Calculated properties

ReGe2 (C2/m), (40-1) surface / RPBE / workfunction 4.5 eV
Li3Pd intermetallic (Fm-3m, no. 225), (1 1 1)-oriented surface / the study of adsorption in the RPA (on RPBE's orbitals and structures) / energy of on-top H relative to its most favourable other adsorption site in the random phase approximation 0.14 eV
lithium trititanate (P21/m, no. 11) / HSE / computed direct band gap 4.89 eV / calculated density 3.44 g/cm³ / decomposition energy (negative if stable) 16 meV per atom
Ga2CuAsSe2 (Cm, no. 8) / HSE06+D3 / computed band-gap energy 1.3 eV
SrPd3Ga2 (P6/mmm) / r²SCAN / calculated density 8.20 g/cm³ / decomposition energy (negative if stable) -58 meV per atom / E_coh per atom 4.11 eV/atom / density of states at the Fermi level 0.19 per eV per atom
copper iridium oxide (Cu2IrO6) (Pnnm, no. 58) / r²SCAN / calculated density 7.35 g/cm³ / decomposition energy (negative if stable) 118 meV per atom / E_coh per atom 4.12 eV/atom / density of states at the Fermi level 0.51 per eV per atom
La6Ir3Pd intermetallic (P21/m, no. 11), (1 0 -2)-oriented surface / r²SCAN / workfunction 2.8 eV
yttrium gallium nitride (Y3GaN2) (P63/mmc, no. 194), (10-10)-oriented surface / r²SCAN (remark: on (10−10), nearest to Y) / E_a(H2(g) dissociative adsorption, r2SCAN) 0.002 eV / DFT-r2SCAN transition-state energy for bond cleavage in H2 0.00 eV
potassium lutetium oxide (KLuO2) (R-3m, no. 166) / G₀W₀@r2SCAN, before the exciton / computed fundamental gap from G0W0 without electron–hole interaction 6.16 eV
aurous cyanide (P6mm, no. 183), H interstitial (H_i) / the study of a defect in HSE06 (with r2SCAN+rVV10's lattice and size correction) / HSE06 energy separation between the deepest defect level and the nearest band edge 0.25 eV / H_i donor depth below the CBM, calculated with the HSE06 hybrid functional 0.25 eV / formation energy of interstitial H⁺ at the valence band maximum (HSE06, relative to H2 gas) 0.76 eV
AgPS (Pnma) / r2SCAN+rVV10 / V/N 20 Å³ per atom
silver magnesium gallium selenide (AgMg2GaSe4) (Pmn21, no. 31) / HSE / computed direct band gap 2.55 eV / computed band gap with SOC 2.46 eV / calculated density 4.35 g/cm³ / decomposition energy (negative if stable) 3 meV per atom
Li3YCu8 intermetallic (R3m, no. 160) / r²SCAN / calculated density 6.05 g/cm³ / decomposition energy (negative if stable) 15 meV per atom / E_coh per atom 3.43 eV/atom / density of states at the Fermi level 0.39 per eV per atom
magnesium cadmium beryllium telluride (Mg8CdBe7Te16) (I-4, no. 82) / HSEsol / magnetic moment 0.0 Bohr magnetons per atom
La3Ni3Sn intermetallic (Cmcm, no. 63) / r²SCAN / shear modulus μ 15 GPa / tensile modulus 41 GPa
dolerophanite (copper oxysulfate) / r2SCAN+U / V/N 12 Å³ per atom; vs experiment: volume = 11.94 Å³/atom (diffraction)